First-principles data

## Hf2ZrCN2 (space group P-3m1)
DFT (PBEsol) results
atomic volume: 11.8 Å3/atom

## ordered Ga0.2Al0.8P (space group Cm), +1% equibiaxial strain in (001)
DFT (PBEsol) results
atomic volume: 20.6 Å3/atom

## SbFeNAs (space group R3m)
PBE+D3(BJ) results
remark: doubtful
atomic volume: 15.0 Å3/atom

## NaI (space group Fm-3m)
DFT-LDA results
atomic volume: 30.6 Å3/atom
experiment: volume = 33.90 Å³/atom (diffraction)